| Compound | Symmetry | System | Theory | Remark | Volume [Å³ per atom] | experimental value |
|---|---|---|---|---|---|---|
| monoclinic lead hafnium titanium oxide Pb3HfTi2O9 | Cm, No. 8 | - | SevenNet-l3i5+D3(BJ) (machine-learned potential) | - | 13.2 | - |
| α-Sr2VO4 | - | - | SevenNet-0 (machine-learned potential) | - | 13.7 | volume = 13.22 Å³/atom (diffraction) |
| tetragonal Ta2O5 (ditantalum pentoxide) | I4/mmm, No. 139 | at 2.5 GPa | MACE-MPA-0 (machine-learned potential) | - | 18.6 | Ta2O5 (Pmmm) at ambient pressure: volume = 12.73 Å³/atom (diffraction) |
| rhombohedral ZnHgSSe | R3m, No. 160 | (0001) biaxial strain, ε = +0.5% | PET-OMAD-S+D3(BJ) (machine-learned potential) | - | 23.2 | - |
| trigonal mercury cadmium selenide HgCdSe2 | P3m1, No. 156 | at 3 GPa | Stillinger-Weber (force field) | - | 26.5 | - |
| triclinic silver tin fluoride AgSnF6 | P-1, No. 2 | - | WC | doubtful: it relaxed to a cell whose proportions differ from the given one's by over 8% | 13.9 | volume = 14.73 Å³/atom (diffraction) |
| SrCaTi2O6 | Cmmm | -2% biaxial strain in the (001) plane | rigid-ion Morse (force field) | - | 11.5 | - |
| rhombohedral Pb2Si3CGe4 | R3m, No. 160 | - | GGA-PBEsol | - | 22.4 | - |
| monoclinic cesium thallium cobalt fluoride Cs2TlCoF6 | C2/m, No. 12 | - | PBE+U | - | 20.2 | - |
| monoclinic Pd2HgAg intermetallic | C2/m, No. 12 | (010) biaxial strain, ε = +2% | GGA-PBE | - | 17.6 | - |
| Cd2TeSe | Cm | -3% uniaxial strain along [010] | bond-order (force field) | - | 30.3 | - |
| IrPtGeSi | P21/m | -4.5% uniaxial strain along [010] | MACE-MPA-0 (machine-learned potential) | - | 15.4 | - |
| FeCuIr4Se8 | F-43m | +0.5% uniaxial strain along [001] | PET-OMat-S (machine-learned potential) | not the ground state | 20.5 | - |
| Si4GeSn3 | P2 | +2% uniaxial strain along [010] | GGA-PBEsol | - | 25.5 | - |
| tetragonal lithium yttrium hafnium oxide LiYHf2O6 | P4/mmm, No. 123 | - | GGA-PBE | - | 13.4 | - |
| rhombohedral Ga2PSb | R3m, No. 160 | - | r²SCAN | - | 24.4 | - |
| In3GaSb4 | P-43m | - | MACE-MPA-0+D3(BJ) (machine-learned potential) | - | 33.1 | - |
| Hg2CuTi-type Ti2CoSi | - | (001) biaxial strain, ε = +1% | DFT-LDA | - | 12.9 | - |
| monoclinic barium antimonide BaSb2 | P21/m, No. 11 | (001) biaxial strain, ε = +3% | GGA-PBEsol | - | 34.5 | - |
| hexagonal WSn2 intermetallic | P6422, No. 181 | - | GGA-PBEsol | - | 19.1 | - |
| rhombohedral hafnium vanadium niobium nitride HfV2Nb2N5 | R3m, No. 160 | - | PET-MAD-S 1.6 (machine-learned potential) | - | 10.2 | - |
| wurtzite mercury(II) telluride | - | (11-20) biaxial strain, ε = +1.5% | GGA-PBEsol | - | 36.2 | unstrained HgTe (F-43m): volume = 33.50 Å³/atom (diffraction) |
| monoclinic gallium aluminum nitride Ga3AlN4 | Cm, No. 8 | - | GFN1-xTB (tight binding) | - | 12.8 | - |
| rhombohedral gallium aluminum nitride GaAl6N7 | R3m, No. 160 | (0001) biaxial strain, ε = -1% | SevenNet-l3i5+D3(BJ) (machine-learned potential) | - | 10.4 | - |